Calculated properties

Q: What does r2SCAN+rVV10 give for the (110) AgZnInTe3 surface [C2221, No. 20]?
A: The surface energy is 0.47 J/m2.

Task: estimate the r²SCAN result for the (102) Ti2NbZn surface [P4/mmm, No. 123].
Answer: work function 4.16 eV

In the lab, YCuTe2 (low-temperature trigonal, P-3m1) shows a band gap of 0.6 eV (ceramic).
Task: estimate the r²SCAN result for YCuTe2 [P3m1, No. 156].
Answer: computed band gap 0.83 eV

Task: estimate the r²SCAN result for NaSrYH6 [P3, No. 143].
Answer: volume 12.5 Å³/atom

Task: estimate the r²SCAN result for ScFe8Ga4 [I4/mmm, No. 139].
Answer: largest atomic moment 2.90 μB, magnetisation 1.27 T, size of the spin polarisation at Fermi level 8 % and lead of parallel spins over the best other order 112 meV per magnetic atom

Q: What does r²SCAN give for LiAlGeS4 [I-4, No. 82]?
A: The shear modulus is 21 GPa and the Young's modulus is 52 GPa.

Q: What does r²SCAN give for hcp Fe [P63/mmc, No. 194]?
A: The tensile strain at the peak stress is 24 % and the ideal tensile strength along c is 34.7 GPa.

Task: estimate the r²SCAN result for antiperovskite Sr3BiN.
Answer: volume 28.5 Å³/atom

Task: estimate the r²SCAN result for NaBa4B3N6 [Im-3m].
Answer: bulk modulus 68 GPa

Q: What does the RPA on the bulk modulus (on r2SCAN's orbitals) give for TiCoBi [F-43m, No. 216]?
A: The bulk modulus by the RPA is 128 GPa.

Task: estimate the r2SCAN+rVV10 result for CaZn2O3 [Imm2, No. 44].
Answer: bulk modulus 104 GPa

Task: estimate the r²SCAN result for the (211) MgPd4Au4 surface [I4/mmm, No. 139].
Answer: surface energy 1.39 J/m2

Q: What does r2SCAN+rVV10 give for the (130) surface of BaSrMgAs2 [Cmc21]?
A: The surface energy is 0.77 J/m2.

Task: estimate the r2SCAN+U result for Na2NiO2 [Cmc21, No. 36].
Answer: net moment 0.00 μB/atom

Q: What does r2SCAN+U give for Ba2NiUO6 [Fm-3m, No. 225]?
A: The computed band gap is 1.65 eV.

Task: estimate the r2SCANh result for PbSb2O6-type SrSb2O6 [P-31m, No. 162].
Answer: computed least direct gap 4.99 eV, density 5.46 g/cm³ and energy above competing phases -103 meV/atom

Task: estimate the GGA-PBEsol result for Ti5In4Al [P4/mmm].
Answer: lowest plasma frequency of any direction 2.10 eV, highest plasma frequency of any direction 4.41 eV, plasma frequency along a 4.41 eV, plasma frequency along b 4.41 eV, plasma frequency along c 2.10 eV and root-mean-square Fermi velocity 3.28 10⁵ m/s

Q: What does G0W0 from HSE06 give for AlNb3O9 [P-6c2, No. 188]?
A: The least direct gap by G0W0 from HSE06 is 7.12 eV and the excess of the least direct gap over the band gap by G0W0 from HSE06 is 0.09 eV.

Task: estimate the the RPA on formation and cohesion (on r2SCAN's orbitals) result for C2N2 [Pbca].
Answer: formation energy by the RPA 0.72 eV per atom and cohesive energy by the RPA 5.22 eV per atom

Q: What does r2SCAN+rVV10 give for the (21-31) Sr2(NO3)(OH)3 surface [P-62m, No. 189]?
A: The surface energy is 0.74 J/m2.

Q: What does r²SCAN give for hexagonal YGaO3 [P63cm, No. 185]?
A: The shear modulus is 80 GPa and the Young's modulus is 208 GPa.

Task: estimate the AFQMC on cohesion (with the RPA's size correction) result for CdAl4P4Se [I-4, No. 82].
Answer: cohesive energy by AFQMC 3.916 eV per atom and share of the cohesive energy that comes from correlation 40 %

Q: What does r²SCAN give for MnSiB [P21/m]?
A: The volume is 9.8 Å³/atom.

Task: estimate the r²SCAN result for Hf2TiO6 [Pbcn, No. 60].
Answer: bulk modulus 170 GPa

Task: estimate the DD-r2SCANH with spin-orbit coupling result for Ba2AgScO4 [P4/mmm].
Answer: computed band gap 3.84 eV

Q: What does r²SCAN give for the (0001) surface of hexagonal Sc3In [P63/mmc]?
A: The work function is 3.80 eV.

Q: What does r²SCAN give for TaPt2 [Cmcm, No. 63]?
A: The computed band gap is 0.00 eV.

Task: estimate the r²SCAN result for the (112) LaRh2B2C surface [I4/mmm, No. 139].
Answer: surface energy 1.55 J/m2

Q: What does r²SCAN give for Ru4ZnSi3 [P4/mmm, No. 123]?
A: The energy of formation is -0.54 eV/atom.

Task: estimate the HSE06+D3 result for ordered CdSe0.2S0.8 [R3m, No. 160].
Answer: net moment 0.00 μB/atom

Q: What does r2SCAN+rVV10 give for KTcO4 [P21/c, No. 14]?
A: The bulk modulus is 18 GPa.

Q: What does r²SCAN give for CuAl2AsSe2 [I-4m2, No. 119]?
A: The volume is 22.0 Å³/atom.